Simulation summary

Compound; Space group; Case; expt.; Theory; Remark; Result
BaMg14Ga; Amm2; +0.5% biaxial strain in the (010) plane; -; PET-OMat-S (machine-learned potential); -; mean atomic volume 24.9 Å³/atom
NaLuS2; R-3m; [1-100], [11-20] shear strain component = +1.2%; -; GGA-PBE; doubtful; electron band mass 0.53 m0
Sc4InBP6; P3m1; -; -; GGA-PBEsol; -; hole eff. mass (directional harmonic avg.) 0.468 m0
Ge2BiSbSe5; R3m; -; -; rev-vdW-DF2; -; "density ρ 6.127 g/cm^3; average nearest-neighbor distance 2.780 Å; a 4.013 Å; length of lattice vector c 50.78 Å; average first-shell bond length around the Se site 2.884 Å"
La3YO6; P3m1; -3% strain applied along the [1-100] axis; -; LAK; -; calculated direct band gap 4.510 eV
HgBi2; P6/mmm; -; -; GGA-PBE; -; wavenumber of the lowest-lying optical phonon at the Brillouin zone centre (negative if imaginary) 11.23 cm^-1
WMoS4; P-6m2; -1% uniaxial strain along [11-20]; -; PBE+D3(BJ); -; wavenumber of the lowest-lying optical phonon at the Brillouin zone centre (negative if imaginary) 33.84 cm^-1
ThRh2Si2; I4/mmm; -; -; r2SCAN+rVV10; -; mean atomic volume 16.9 Å³/atom
chalcopyrite CdSnP2; -; -; density = 4.85 g/cm³ (chalcopyrite, 298 K, X-ray), a = 5.9, c = 11.513 Å (X-ray diffraction); r²SCAN; -; "density ρ 4.765 g/cm^3; average nearest-neighbor distance 2.537 Å; a 5.934 Å; length of lattice vector c 11.60 Å; ⟨dNN⟩ (Sn site, 4-fold coordination) 2.522 Å"
In2AsBi; P-4m2; -; -; GGA-PBEsol; -; "density ρ 8.320 g/cm^3; average nearest-neighbor distance 2.908 Å; a 5.650 Å; length of lattice vector c 3.211 Å; ⟨dNN⟩ (Bi site, 10-fold coordination) 3.250 Å"
Mg5S4Se; I4/mmm; -; -; DFT-LDA; -; wavenumber of the lowest-lying optical phonon at the Brillouin zone centre (negative if imaginary) 77.99 cm^-1
ScAlN2; C2/m; -; -; TPSS; doubtful: it includes the strain energy of another functional's geometry; E_form -1.54 eV atom⁻¹